First-principles data

Task: estimate the r²SCAN result for a tungsten-on-zirconium substitution (site 1 of 2) in hafnium zirconium titanium nitride HfZr2TiN4 in P4mm (1/8 substitution).
Answer: density of states within about 0.4 eV of the Fermi level 0.360 states/eV per atom

Task: estimate the PET-OMat-S+D3(BJ) (machine-learned potential) result for a sulfur-on-germanium substitution in pyrite-type GeN2 (1/8 substitution).
Answer: substitution energy 3.99 eV

Experimentally, bulk InBa2O3F (P4/nmm) has a band gap of 4.28 eV (powder, diffuse reflectance).
Q: What does HSE06 give for the (100) surface plane of InBa2O3F in P4/nmm (10.4 Å slab)?
A: The theoretical band gap is 2.78 eV.

Q: What does PBEsol give for Mg2AuIn intermetallic in P4/mmm?
A: The density of states within about 0.4 eV of the Fermi level is 0.349 states/eV per atom.

Task: estimate the HSE06 result for Ti4Ir27Rh intermetallic in Cmmm.
Answer: density of states within about 0.4 eV of the Fermi level 0.538 states/eV per atom

Task: estimate the PBEsol result for Pd2Au2Ag3 intermetallic in C2/m.
Answer: elastic Debye temperature 241.3 K

Q: What does HSE06 give for the neutral germanium vacancy (site 5 of 10) in SnGe10Si in Cm (36-atom cell, chemical potentials of the pure elements) (remark: doubtful: it includes the strain energy of another functional's geometry)?
A: The formation energy is 1.84 eV.

Task: estimate the r²SCAN result for neutral germanium on the aluminum site (next to 3 Ge and 1 Pt) in yttrium platinum aluminum germanide Y2PtAl6Ge4 in R-3m (52-atom supercell).
Answer: density of states within about 0.4 eV of the Fermi level 0.254 states/eV per atom

Task: estimate the HSE06 result for a thin (100)-oriented layer of Zn2InAl2 intermetallic (film thickness ~10 Å, plane indexed on the ordered lattice, Sn replacing the outermost In atoms).
Answer: work function 4.43 eV

Task: estimate the PBEsol result for the scandium titanium niobium germanide Sc2TiNbGe2 in P-4m2.
Answer: bulk modulus 114 GPa

Task: estimate the PBEsol result for a neutral Al vacancy in CaAu8Al4 in C2/m (26-atom cell).
Answer: density of states within about 0.4 eV of the Fermi level 0.349 states/eV per atom

Task: estimate the PBEsol result for a nickel-on-rhodium substitution in barium calcium rhodium oxide Ba3CaRh2O9 in P-3m1 (1/4 substitution).
Answer: lattice constant a 5.721 Å, lattice constant c 7.088 Å, mean distance from the doped site to its 6 nearest neighbours 1.912 Å and change in volume per atom -1.522 %

Q: What does N12 give for the (010) surface plane of PtSnS2Te2 in Imm2 (7.8 Å slab)?
A: The ionization energy is 4.84 eV.

Q: What does HSE06 give for Pb6SeTe5 in Pmmm?
A: The theoretical widest gap near the Fermi level is 0.905 eV and the theoretical gap between filled and empty levels is 0.905 eV.

Q: What does PBE0 give for the neutral chlorine vacancy (site 1 of 3) in Sr6CSeCl6 in P4/mmm (28-atom supercell)?
A: The theoretical widest gap near the Fermi level is 0.798 eV, the theoretical gap between filled and empty levels is 0.798 eV, the net spin moment of the cell is 1 μB and the largest spin moment on one atom is 0.041 μB.

Q: What does PET-MAD-S 1.6 (machine-learned potential) give for the (11-20) surface plane of molybdenum monoarsenide in P-6m2 (6.6 Å slab)?
A: The surface energy is 1.85 J/m².